Computed values

crystal & symmetry & system & functional & remark & result & measured \\
\hline
NiAlF$_{6}$ & R$\bar{3}$, rhombohedral & - & PET-OMat-S (machine-learned potential) & - & incompressibility 50 GPa & - \\
Cr$_{7}$Ge & Pm$\bar{3}$, cubic & ε$_{biax}$ = +2% in the (111) plane & DFT (r2SCAN) & - & volume per atom 11.9 Å³/atom & - \\
Cu2CaGeS2Te2 & P1 & - & SevenNet-l3i5 (machine-learned potential) & - & ΔH$_{f}$ -0.57 eV/atom & - \\
Au2Mn & I4/mmm & - & DFT-PBEsol & - & ΔH$_{f}$ -0.08 eV/atom & - \\
Ta5NbC2As2 & Amm2 & - & TM & doubtful: it includes the strain energy of another functional's geometry & ΔH$_{f}$ -0.62 eV/atom & - \\
Sn$_{2}$SSe & - & nanosheet & PBE0@PBE & - & computed band gap 1.84 eV & - \\
TiNb$_{4}$Mo & F$\bar{4}$3m, cubic & - & hybrid DFT (HSE06) & - & ν$_{H}$ 0.395; polycrystalline P-wave velocity 5.438 km s⁻¹; transverse sound velocity v$_{t}$ of the polycrystalline aggregate 2.268 km s⁻¹; θ$_{D}$ from elastic constants 292.0 K & - \\
Rb3KZn2Pb2 & Pm & -2.25% biaxial strain in the (001) plane & DFT-PBEsol & doubtful: the gap is so narrow that the bands may be inverted & effective mass of electrons 0.25 m₀ & - \\
Sr2CoAuIn4 & Amm2 & - & WC & - & computed band gap 0.00 eV & - \\
Sc$_{2}$Cu$_{2}$Al$_{2}$InSn & Cmmm, orthorhombic & ε$_{biax}$ = +1.5% in the (100) plane & DFT (r2SCAN) & - & lattice parameter a 8.135 angstrom; cell length b 8.445 angstrom; c-axis lattice parameter 4.214 angstrom; mass per unit volume 5.787 g/cm^3; average distance from each atom to its closest neighbor 2.899 angstrom; min. Sc–1NN distance 2.929 angstrom & - \\
Mo$_{2}$TaV$_{3}$C$_{4}$ & P$\bar{3}$m1, trigonal & - & mBEEF & - & volume per atom 11.3 Å³/atom & - \\
LaHg2Zn & Fm-3m & - & DFT (LDA) & - & Voigt–Reuss–Hill shear modulus 4.89 GPa; VRH Young's modulus 14.35 GPa; second-order elastic constant C$_{11}$ 90.06 GPa; second-order elastic constant C$_{12}$ 67.91 GPa; second-order elastic constant C$_{44}$ 2.62 GPa; ν$_{H}$ 0.468 & - \\
SrCa$_{3}$Po$_{4}$ & Pm$\bar{3}$m, cubic & ε$_{biax}$ = +1% in the (110) plane & HSEsol & - & computed minimum vertical band gap 2.067 eV; median optical transition energy E$_{med}$ 5.011 eV & - \\
magnesium metastannate & P4mm, tetragonal & - & DFT (LDA) & doubtful: it includes the strain energy of another functional's geometry & ΔH$_{f}$ -2.05 eV/atom & - \\
WZn12 & Im-3 & - & PET-OMat-S (machine-learned potential) & - & Voigt–Reuss–Hill shear modulus 11.76 GPa; VRH Young's modulus 33.64 GPa; second-order elastic constant C$_{11}$ 102.8 GPa; second-order elastic constant C$_{12}$ 69.49 GPa; second-order elastic constant C$_{44}$ 9.29 GPa; ν$_{H}$ 0.430 & - \\
Ta$_{6}$V$_{6}$PdPt$_{3}$ & R3, rhombohedral & - & MACE-MPA-0 (machine-learned potential) & - & ΔH$_{f}$ -0.37 eV/atom & - \\
Pt$_{7}$Al$_{3}$ & C2/m, monoclinic & - & MACE-MPA-0 (machine-learned potential) & - & softest optical mode frequency at q = 0 (negative if unstable) 56.39 cm-1 & - \\
H8As2ClF & F-43m & - & DFT (r2SCAN) & doubtful & hole conductivity effective mass (directional harmonic mean) 1.262 m₀ & - \\
Nb$_{5}$Ru & P4/mmm, tetragonal & - & DFT (r2SCAN) & - & lattice parameter a 3.240 angstrom; c-axis lattice parameter 9.816 angstrom; mass per unit volume 9.114 g/cm^3; average distance from each atom to its closest neighbor 2.804 angstrom & - \\
Ni$_{2}$Ag$_{4}$Cu$_{3}$Sn$_{3}$ & P3m1, trigonal & - & DFT (LDA) & doubtful: it includes the strain energy of another functional's geometry & ΔH$_{f}$ 0.11 eV/atom & - \\
MoPt$_{3}$S$_{8}$ & C2/m, monoclinic & - & vdW-DF-C09 & not the ground state; doubtful: it includes the strain energy of another functional's geometry & ΔH$_{f}$ -0.51 eV/atom & - \\
B1 zinc(II) sulfide & - & - & TM & - & volume per atom 16.0 Å³/atom & ZnS (16-layer polytype, P63mc): volume = 19.78 Å³/atom (diffraction) \\
Nb2Zr2CN3 & R-3m & - & DFT-PBEsol & - & volume per atom 11.3 Å³/atom & - \\
Mn2Pd4InBi & R-3m & - & MACE-MPA-0 (machine-learned potential) & - & second-order elastic constant C$_{11}$ 165.7 GPa; second-order elastic constant C$_{12}$ 94.00 GPa; second-order elastic constant C$_{13}$ 77.68 GPa; second-order elastic constant C$_{33}$ 149.1 GPa; second-order elastic constant C$_{44}$ 18.37 GPa & - \\